Simulation summary

crystal & space group & case & theory & remark & theoretical min. direct gap [eV] & measured \\
\hline
HgTe & F-43m & -1% biaxial strain in the (110) plane & B1WC & doubtful: the k-mesh, or the interpolation on it, may be too coarse & 0.338 & unstrained HgTe (F-43m): band gap 0 eV (a semimetal, at an unstated temperature) \\
Hf2P2PdRu & I-42d, No. 122 & - & HSE06 & - & 1.435 & - \\